Simulation summary

PBEsol gives kotulskite (PdTe) [P63/mmc] (+1.5% biaxial strain in the (0001) plane, other dimensions held) an electron-phonon resistivity at 300 K of 23.1 μΩ-cm. As measured, unstrained PdTe (NiAs-type hexagonal, P63/mmc) has a resistivity of 61.7 μΩ cm (single crystal, 300 K, four-probe resistivity).
r2SCAN gives VTiNbN3 [I4mm] a formation enthalpy of -1.40 eV atom⁻¹.
PBEsol on HSE06 bands with spin–orbit coupling gives AlB2N2P [I-4m2, no. 119] (+2.4% (001) biaxial strain) an electron mobility averaged over all directions at 300 K of 213.3 cm²/Vs, an average electron mobility μe parallel to the strain plane at 300 K of 272.8 cm²/Vs, an electron mobility perpendicular to the strained plane at 300 K of 94.23 cm²/Vs, a hole mobility at 300 K averaged over x, y and z of 89.75 cm²/Vs, an average hole mobility in the strained plane at 300 K of 107.9 cm²/Vs and a μp normal to the strained plane at 300 K of 53.39 cm²/Vs.
PET-MAD-S 1.6 (machine-learned potential) gives NaTl-type LiZn an average volume per atom of 14.2 Å³/atom. Experiment gives it a volume of 15.14 Å³/atom (diffraction).